How well do first-principles methods describe Mo5B2P (I4/mcm)?

Lattice constant a
- calculated, r²SCAN: 5.969 Å
- expt.: 5.973 Å (tetragonal Cr5B3 type, 300 K, powder XRD)
- expt.: 5.971 Å (tetragonal Cr5B3-type (T2 phase), 300 K, powder XRD)

Debye temperature
- calculated, r²SCAN: 551 K
- calculated, PET-OMat-S (machine-learned potential): 508.9 K
- calculated, GGA-PBEsol: 550.8 K
- expt.: 501 K (tetragonal Cr5B3 type, ceramic, calorimetric, heat capacity)

Lattice constant c
- calculated, r²SCAN: 11.08 Å
- expt.: 11.076 Å (tetragonal Cr5B3 type, 300 K, powder XRD)
- expt.: 11.07 Å (tetragonal Cr5B3-type (T2 phase), 300 K, powder XRD)